Co₃Zn₅ (space group Cmmm); r2SCAN+DMFT at 600 K with a fixed double counting, paramagnetic, with an assumed rate for phonons (remark: with mostly assumed scattering); ρ(T = 600 K) calculated within DMFT: 48 uOhm cm
α-GeSe (space group Pnma); rev-vdW-DF2; atomic volume: 23.5 Å3/atom [lab value: volume = 22.91 Å³/atom (diffraction)]
ZnSiSb2 (space group I-42d); AMSET without the carriers' screening of phonons (r2SCAN's bands fitted to HSE06's, with spin-orbit coupling); AMSET thermopower at 600 K for 10¹⁹ cm⁻³ hole doping: 313 μV K⁻¹; polar optical phonon scattering rate of holes in the pure crystal at 600 K: 8.2 per ps
CaGa2GeN4 (space group I-42m); DFT-HSE06; calculated direct band gap: 2.95 eV; calculated SOC-corrected band gap: 2.88 eV; calculated density: 5.14 g/cm^3; decomposition energy (negative if stable): 120 meV atom⁻¹
AgAlTeS (space group Cc); r2SCAN+rVV10; calculated density: 4.85 g/cm^3; decomposition energy (negative if stable): 60 meV atom⁻¹; cohesive energy (E_coh): 3.73 eV atom⁻¹
half-Heusler ScNiBi (space group F-43m), (100) surface, no spin; r2SCAN+rVV10; surface energy γ: 1.55 J/m2
Mg₂NbN₃ (space group C2/m); DD-r2SCANH with spin-orbit coupling; bandgap difference (lowest direct − fundamental, DD-r2SCANH): 0.41 eV
MnRhAl₂ (space group P4/mmm); DFT-r2SCAN; calculated density: 6.56 g/cm^3; decomposition energy (negative if stable): 35 meV atom⁻¹; cohesive energy (E_coh): 4.67 eV atom⁻¹; density of states at the Fermi level: 0.32 per eV per atom
Na₆OTe₂ (space group P3̄m1); DFT-r2SCAN; lattice thermal conductivity along the a axis at 300 K from the Boltzmann transport equation with r2SCAN: 0.93 W m⁻¹ K⁻¹; lattice contribution to the thermal conductivity along b at 300 K (Boltzmann transport, r2SCAN meta-GGA): 0.93 W m⁻¹ K⁻¹; c-axis lattice thermal conductivity at 300 K from the Boltzmann transport equation with r2SCAN: 1.18 W m⁻¹ K⁻¹; phonon mean-free-path at a normalised accumulated thermal conductivity of 0.5 at 300 K (Peierls–Boltzmann equation, r²SCAN): 6.6 nm; direction-averaged phonon thermal conductivity of the isotopically pure crystal at 300 K from the Boltzmann transport equation with r2SCAN: 1.01 W m⁻¹ K⁻¹; four-phonon contribution to the total scattering rate of heat-carrying phonons at 300 K (BTE, r2SCAN): 20.2 %
(202̄5)-oriented tr3-CaSi₂ surface; r2SCAN+rVV10; workfunction: 3.85 eV
Ba2TeF2 (space group P-3m1); DFT-HSE06; calculated direct band gap: 3.08 eV
Lu₆WO₁₂ (space group R3̄); r2SCAN+rVV10; static k value: 23.3
Cu2MgSiS4 (space group Pmn21); DFT-r2SCAN (remark: without LO-TO splitting); highest Γ-point phonon frequency: 516 cm-1
AgCuCdGeSe₄ (space group I4̄); DFT-r2SCAN; calculated density: 5.65 g/cm^3; decomposition energy (negative if stable): 7 meV atom⁻¹; cohesive energy (E_coh): 3.12 eV atom⁻¹
GaSiO3 (space group P-31m); DD-r2SCANH with spin-orbit coupling; bandgap difference (lowest direct − fundamental, DD-r2SCANH): 0.00 eV
(213̄0)-oriented AuInO₂ surface (space group P6₃/mmc); DFT-r2SCAN; surface energy γ: 0.98 J/m2
(110)-oriented ZnSb₂O₄ surface (space group P4₂/mbc); DFT-r2SCAN; ionization potential (IP): 6.35 eV
MoSi2-type Hf₂Cu; DFT-r2SCAN; calculated density: 12.56 g/cm^3; decomposition energy (negative if stable): -41 meV atom⁻¹; cohesive energy (E_coh): 5.69 eV atom⁻¹; density of states at the Fermi level: 0.47 per eV per atom
TaRhGe (space group Pnma); r2SCAN+rVV10; atomic volume: 15.1 Å3/atom
trigonal PtBi₂ (space group P31m); rev-vdW-DF2; atomic volume: 26.4 Å3/atom [lab value: PtBi2 (Pa-3): volume = 25.08 Å³/atom (diffraction)]
(011)-oriented gamma-Zn₃(PO₄)₂ surface; DFT-r2SCAN; surface energy γ: 0.56 J/m2
RbCu₂TaS₄ (space group Ama2); phonons at Γ and the response to a field (r2SCAN); static dielectric constant used in AMSET: 7.6; effective POP energy: 11 meV
Ti3Pd4 (space group R-3); DFT-r2SCAN; shear modulus G: 20 GPa; Young's modulus of elasticity: 59 GPa
BaSrNBr (space group R-3m); DFT-r2SCAN; effective mass of electrons: 0.60 m_0